Simulation summary

DFT-PBEsol gives orthorhombic Bi$_2$TeO$_6$ [Cmce, no. 64] a theoretical density of 8.830 g/cm^3, a mean nearest-neighbor separation of 2.073 Å, a cell parameter a of 5.388 Å, a unit cell dimension b of 16.57 Å, a unit cell dimension c of 5.406 Å and a mean distance d$_{avg}$ of the 6 nearest atoms from the Te site of 1.946 Å.
DFT-PBEsol predicts that CoSe [P63/mmc] (at 8 GPa) has a mean density of states in a window of roughly ±0.2 eV centred on E$_F$ of 0.836 states/eV per atom and a Fermi velocity averaged over the Fermi surface of 3.373 10⁵ m/s.
DFT-PBEsol predicts that monoclinic MnV$_2$O$_6$ [C2/m, no. 12] has a mean atomic volume of 12.9 A^3/atom. Measurements on it find a volume of 11.39 Å³/atom (diffraction).
DFT-PBEsol gives trigonal CdZn$_5$SeTe$_5$ [P3m1, no. 156] (+1.6% biaxial strain in the (11-20) plane) an out-of-plane strain normal to (11$\bar{2}$0) of -1.228 %.